With HSE06, we obtain for a (001)-oriented surface of Ge6MoZr2 in C222 (13.7 Å film) (remark: doubtful) a density of states within about 0.2 eV of the Fermi level of 0.371 states/eV per atom.

With LDA, we obtain for a neutral barium interstitial in BaIn6Zn in P4/mmm (32-atom cell) a density of states within about 0.4 eV of the Fermi level of 0.361 states/eV per atom.

Calculations on an isolated sheet of InSb2Te4 with MS0 yield a density of states within about 0.4 eV of the Fermi level of 0.373 states/eV per atom.

Calculations on the (100) surface of Si3Ge2Sn in I-4m2 (6.0 Å film, hydrogen-capped) with HISS yield a calculated smallest direct gap of 1.893 eV.

With r2SCAN, we obtain for a hafnium-for-copper substitution (site 1 of 2) in enargite-type Cu3PSe4 (1 in 12) a calculated widest gap near the Fermi level of 0.321 eV and a calculated gap between filled and empty levels of 0.000 eV. In the lab, Cu3PSe4 (Pmn21) shows an optical gap of 1.4 eV (at room temperature, by diffuse reflectance, on a powder).

With HSE06, we obtain for a neutral boron interstitial defect in Mg14NiSn in P-6m2 (32-atom cell) a density of states within about 0.4 eV of the Fermi level of 0.320 states/eV per atom.

Calculations on I2PTa2Te7 in P1 (close pair) with MACE-MPA-0+D3(BJ) (machine-learned potential) (remark: doubtful) yield an interaction energy of the pair (negative for attraction) of -0.436 eV.

With PBEsol, we obtain for a (110)-oriented surface of LaN2 in Fm-3m (4.1 Å film) a density of states within about 0.2 eV of the Fermi level of 0.798 states/eV per atom.

With r2SCAN, we obtain for a (010)-oriented surface of BaO3 in Aea2 (14.3 Å film) a surface energy of 0.4 J/m².

Calculations on a bismuth-for-selenium substitution in AgNbO7Se2 in Cmcm (1 in 8) with r2SCAN+D3(BJ) yield a net spin moment of the cell of 1 μB and a largest spin moment on one atom of 0.243 μB.

Calculations on a neutral indium interstitial in InLa12Y3 in P4/mmm (32-atom cell, from the pure elements) with r2SCAN+SOC (remark: doubtful: it includes the strain energy of another functional's geometry) yield a formation energy of -0.1 eV.

With r2SCAN+SOC, we obtain for a neutral Ra vacancy in RaAg2SnSe4 in I222 (32-atom cell, from the pure elements) (remark: doubtful: it includes the strain energy of another functional's geometry) a formation energy of 6.2 eV.

With r2SCAN, we obtain for a (001) film of Pd2Au4In3 (about 8 Å thick (on the ordered crystal's own axes)) a density of states within about 0.2 eV of the Fermi level of 0.342 states/eV per atom.

With HSE06, we obtain for neutral antisite titanium on the silicon sublattice in O8SiTi3 in P2/m (48-atom cell, from the pure elements) (remark: doubtful: it includes the strain energy of another functional's geometry) a formation energy of -1.7 eV.

With SevenNet-l3i5 (machine-learned potential), we obtain for K2Na2O4Pb in C2/m a volume of 18 Å³ per atom.

Calculations on a tin-for-sulfur substitution in orthorhombic AgCNS (1 in 8) with r2SCAN yield a substitution energy of 2.2 eV.